Calculated properties

formula & symmetry & experimental value & functional & atomic volume [Å³/atom] \\
\hline
Cs6H3IBr2 & C2/m & - & r²SCAN+rVV10 & 40.3 \\
CoMnCaSi$_2$ & I$\bar{4}$m2 & - & DFT-r2SCAN & 15.8 \\
Ag3ZnSn & P21/m & - & DFT-r2SCAN & 18.7 \\
OsAlCa$_2$O$_6$ & P2$_1$/c & - & DFT-r2SCAN & 10.8 \\
C$_{13}$H$_{24}$OS$_2$ & P2$_1$ & - & r²SCAN+rVV10 & 8.2 \\
TcF6 & Pnma & - & r²SCAN+rVV10 & 13.1 \\
Cr$_2$SrB$_6$ & Immm & - & DFT-r2SCAN & 9.7 \\
LaSc2Ga4 & Immm & - & DFT-r2SCAN & 21.8 \\
Al$_3$CuGd$_3$Ge$_2$ & P$\bar{6}$2m & - & DFT-r2SCAN & 20.0 \\
MnSrLi$_2$Br$_6$ & R3 & - & r²SCAN+U+rVV10 & 26.9 \\
La2Cu3AgSn4 & P-4m2 & - & DFT-r2SCAN & 22.2 \\
SnGa$_2$Ni$_5$ & I4/mmm & - & DFT-r2SCAN & 12.3 \\
RuOClF & Imm2 & - & r²SCAN+rVV10 & 14.9 \\
Ca2PdRuO6 & C2/m & - & DFT-r2SCAN & 11.6 \\
Ag$_3$Mg$_9$Sr & C2/m & - & DFT-r2SCAN & 22.3 \\
PdNi$_3$Hf$_3$As$_4$ & Pm & - & DFT-r2SCAN & 16.3 \\
Au$_3$Pd$_{12}$Cr & P4/mmm & - & DFT-r2SCAN & 15.3 \\
C$_7$H$_8$O$_4$ & P2$_1$/c & - & r²SCAN+rVV10 & 8.7 \\
Au$_2$YCa & P4/mmm & - & DFT-r2SCAN & 23.4 \\
Bi$_3$SrBa$_4$O$_{12}$ & Im$\bar{3}$m & - & DFT-r2SCAN & 16.6 \\
Ca5Ag4Ge & P4/mmm & - & DFT-r2SCAN & 24.8 \\
rutile ZnF$_2$ & P4$_2$/mnm & volume 11.56 Å³/atom (diffraction) & DFT-r2SCAN & 11.5 \\
Zn$_2$Ag$_6$Mg & C2/c & - & DFT-r2SCAN & 16.8 \\
RbNiRhBr6 & P312 & - & r²SCAN+U+rVV10 & 31.1 \\